1. Fe$_{2}$SeTe(100) surface (Pmmn), 5.8 Å slab: PBEsol calculated energy band gap 0.0 eV
2. BaMn$_{2}$Sb$_{2}$(101) surface (I4/mmm), 8.4 Å slab: r2SCAN (remark: not the ground state) calculated energy band gap 0.0 eV; vs observed: bulk BaMn2Sb2 (tetragonal ThCr2Si2-type, I4/mmm): band gap = 0.41 eV (four-probe electrical resistivity)
3. CuTlSe$_{2}$(110) surface (I$\bar{4}$2d), 4.1 Å slab: HSE06 calculated energy band gap 0.9 eV
4. PZT 50/50(010) surface (Amm2), 8.0 Å slab: LDA calculated energy band gap 2.6 eV